Sr2GaTaO6 (I4/m): calculated and measured properties

Lattice constant a
- experiment: 5.575 Å (295 K, neutron powder diffraction)
- experiment: 5.577 Å (X-ray powder diffraction)
- calculated, r2SCAN: 5.561 Å
- calculated, PBEsol: 5.549 Å
- calculated, PBE: 5.619 Å

Volume
- experiment: 12.27 Å³/atom (298 K, diffraction)
- calculated, r2SCAN+U: 12.26 Å³/atom
- calculated, r2SCAN+rVV10: 12.16 Å³/atom
- calculated, r2SCAN: 12.26 Å³/atom
- calculated, SevenNet-l3i5 (machine-learned potential): 12.67 Å³/atom
- calculated, PET-OMat-S (machine-learned potential): 12.67 Å³/atom
- calculated, HSE06: 12.24 Å³/atom
- calculated, PBEsol: 12.18 Å³/atom
- calculated, MACE-MPA-0 (machine-learned potential): 12.69 Å³/atom
- calculated, SevenNet-l3i5+D3(BJ) (machine-learned potential): 12.43 Å³/atom
- calculated, PET-OMat-S+D3(BJ) (machine-learned potential): 12.43 Å³/atom
- calculated, LDA: 11.93 Å³/atom
- calculated, SevenNet-0 (machine-learned potential): 12.66 Å³/atom
- calculated, PBE0: 12.23 Å³/atom
- calculated, PBE: 12.66 Å³/atom

Lattice constant c
- experiment: 7.897 Å (X-ray powder diffraction)
- experiment: 7.895 Å (295 K, neutron powder diffraction)
- calculated, PBE: 8.025 Å
- calculated, PBEsol: 7.935 Å
- calculated, r2SCAN: 7.927 Å